## tetragonal lanthanum palladium antimonide (LaPdSb2) [P4/nmm]
DFT-PBEsol results
mass per unit volume: 8.171 g/cm3
average nearest-neighbour interatomic distance: 2.960 Å
lattice parameter a: 4.475 Å
lattice parameter c: 9.922 Å
average distance from the Pd site to its 8 nearest neighbors: 2.923 Å

## B2NP [P3m1], +3% uniaxial strain along [0001]
DFT (r2SCAN) results
ΔE vs. the undeformed cell: 15.23 meV/atom
uniaxial tensile stress (negative in compression): 18.11 GPa

## trigonal sulphur [P3221]
r²SCAN+D3(BJ) results
mean atomic volume: 23.8 A^3/atom
experimental value: S (Fddd): volume = 25.52 Å³/atom (diffraction)

## Bi2RuAlO6 [P4/mmm]
DFT-PBE results
mass per unit volume: 9.018 g/cm3
average nearest-neighbour interatomic distance: 2.075 Å
lattice parameter a: 3.887 Å
lattice parameter c: 7.826 Å
average distance from the Ru site to its 6 nearest neighbors: 1.972 Å